First-principles data

MnZrO3 in R-3 by DFT (PBE) -> largest atomic spin magnetic moment 4.794 Bohr magnetons
VSSe, nanosheet by HSE03 -> largest atomic spin magnetic moment 1.219 Bohr magnetons
tetragonal Fe$_{2}$TlSb$_{2}$ (iron thallium antimonide) in I4cm, no. 108 by DFT (PBE) -> largest atomic spin magnetic moment 2.190 Bohr magnetons
manganese aluminum oxide spinel by DFT (PBE) (remark: not the ground state) -> largest atomic spin magnetic moment 4.462 Bohr magnetons; vs measured: ordered moment = 3.91 μB (cubic, for Mn, 4.2 K)
monoclinic Mn$_{2}$STe in P2$_{1}$/m, no. 11, -0.8% [001] uniaxial strain by DFT (PBE) -> largest atomic spin magnetic moment 4.057 Bohr magnetons, energy relative to the unstrained structure 0.390 meV per atom, applied uniaxial stress (σ > 0 for tension) -0.678 GPa
monoclinic LiV$_{2}$P$_{2}$O$_{8}$ in P2$_{1}$, no. 4 by PBE+U -> largest atomic spin magnetic moment 2.670 Bohr magnetons
Ce3TaO6Cl3 in P63/m, +2.4% biaxial strain in the (0001) plane, other dimensions held by DFT (PBEsol) -> largest atomic spin magnetic moment 0.665 Bohr magnetons, energy relative to the unstrained structure 10.92 meV per atom, average in-plane normal stress (+ tensile, − compressive) 4.855 GPa
ilmenite-type manganese metagermanate, -1.2% [0001] uniaxial strain by revTPSS -> largest atomic spin magnetic moment 4.389 Bohr magnetons; vs measured: unstrained MnGeO3 (R-3): ordered moment = 4.6 μB (for Mn, 4.2 K, time-of-flight neutron powder diffraction)
tetragonal BaEuTi$_{2}$O$_{6}$ (barium europium titanium oxide) in I$\bar{4}$2m, no. 121 by HSE06 hybrid DFT -> largest atomic spin magnetic moment 6.736 Bohr magnetons
rhombohedral Bi$_{2}$FeGaO$_{6}$ (bismuth iron gallium oxide) in R3, no. 146 by r2SCAN meta-GGA -> largest atomic spin magnetic moment 4.068 Bohr magnetons
tetragonal LiMg$_{6}$MnO$_{8}$ (lithium magnesium manganese oxide) in P4/mmm, no. 123, (100) in-plane biaxial strain of +2% by HSE06 hybrid DFT -> largest atomic spin magnetic moment 3.369 Bohr magnetons
tetragonal In$_{2}$MnSnTe$_{4}$ (indium manganese tin telluride) in I$\bar{4}$2m, no. 121, (001) in-plane biaxial strain of +1.6% by DFT (PBEsol) -> largest atomic spin magnetic moment 4.036 Bohr magnetons, energy relative to the unstrained structure 1.942 meV per atom, average in-plane normal stress (+ tensile, − compressive) 0.698 GPa
hexagonal Mn$_{2}$SeTe in P$\bar{6}$m2, no. 187 by HSEsol -> largest atomic spin magnetic moment 4.379 Bohr magnetons
tetragonal Ba$_{2}$RuNbO$_{6}$ (barium ruthenium niobium oxide) in P4/mmm, no. 123, uniaxial strain ∥ [110]: +3%, transverse dimensions constant by HSE03 -> largest atomic spin magnetic moment 0.838 Bohr magnetons
Ba3MnVO7 in I4mm by r2SCAN meta-GGA -> largest atomic spin magnetic moment 3.380 Bohr magnetons
trigonal MnCd$_{4}$S$_{5}$ (manganese cadmium sulfide) in P3m1, no. 156 by DFT (PBE) -> largest atomic spin magnetic moment 4.176 Bohr magnetons, m$_{h}$* (harmonic average over directions) 0.415 m_0
orthorhombic YNi$_{2}$Ge (yttrium nickel germanide) in Pnma, no. 62 by DFT (PBE) -> largest atomic spin magnetic moment 0.000 Bohr magnetons
MnSnTa2O8 in C2/m, spins ferromagnetic by vdW-DF-cx -> largest atomic spin magnetic moment 4.497 Bohr magnetons
murashkoite (iron(III) phosphide) by PBE+D2 -> largest atomic spin magnetic moment 0.611 Bohr magnetons; vs measured: ordered moment = 0.4 μB (orthorhombic MnP-type, for Fe, neutron powder diffraction)
PbCrO4 in P21/c by r2SCAN meta-GGA -> largest atomic spin magnetic moment 0.000 Bohr magnetons
trigonal CaCuCrF$_{6}$ (calcium copper chromium fluoride) in P$\bar{3}$1c, no. 163 by PBE+U -> largest atomic spin magnetic moment 2.950 Bohr magnetons
NiPS3, sheet by PBEsol+U (remark: not the ground state) -> largest atomic spin magnetic moment 1.461 Bohr magnetons
orthorhombic Li$_{2}$CdFeF$_{7}$ (lithium cadmium iron fluoride) in Ima2, no. 46 by PBE+U -> largest atomic spin magnetic moment 4.430 Bohr magnetons
cubic Rb$_{2}$CrTlF$_{6}$ (rubidium chromium thallium fluoride) in Fm$\bar{3}$m, no. 225 by DFT (PBE) -> largest atomic spin magnetic moment 2.829 Bohr magnetons
rhombohedral silver chromium diselenide in R3m, no. 160, ferromagnetic (0001) sheets with alternating magnetization by HSE03 -> largest atomic spin magnetic moment 3.124 Bohr magnetons; vs measured: AgCrSe2 (R3m): ordered moment = 2.53 μB (for Cr, at 1.5 K, by neutron diffraction, on a powder)
tetragonal Ta$_{5}$Fe$_{4}$P$_{4}$ (tantalum iron phosphide) in I4/m, no. 87 by DFT (PBE) -> largest atomic spin magnetic moment 0.610 Bohr magnetons
monoclinic LiMnHf$_{2}$F$_{11}$ (lithium manganese hafnium fluoride) in Cm, no. 8 by PBE+U -> largest atomic spin magnetic moment 4.690 Bohr magnetons
tetragonal NaFe$_{3}$F$_{10}$ (sodium iron fluoride) in I$\bar{4}$2m, no. 121 by r2SCAN meta-GGA -> largest atomic spin magnetic moment 4.280 Bohr magnetons
Sr2GaMnO5F in Pmmm, +4.5% shear strain between [100] and [001] by PW91+U (remark: not the ground state) -> largest atomic spin magnetic moment 3.015 Bohr magnetons
monoclinic MgMnTe$_{2}$ (magnesium manganese telluride) in Cm, no. 8, +2.25% [001] uniaxial strain by AM05 -> largest atomic spin magnetic moment 4.287 Bohr magnetons
tetragonal SrLa$_{2}$Cr$_{2}$O$_{7}$ (strontium lanthanum chromium oxide) in I4/mmm, no. 139 by PBE+U -> largest atomic spin magnetic moment 2.850 Bohr magnetons
monoclinic MnGeS$_{2}$ in C2/m, no. 12, in the unit cell of MnSnS$_{2}$ by DFT-LDA -> largest atomic spin magnetic moment 4.460 Bohr magnetons